DFT results

With HSEsol, we obtain for cubic BAs (F-43m, #216) (remark: of the electrons alone, at long wavelengths) a refractive index of 2.98 and a birefringence of 0.000. Experiment gives it a refractive index of 3.29 (at 657 nm, Fabry-Perot interference). With rev-vdW-DF2, we obtain for ZnIn2Te4 (I-4) a calculated bandgap energy of 0.76 eV. Experimentally, it has a band gap of 1.4 eV (roughly, a direct gap, at an unstated temperature, by optical absorption).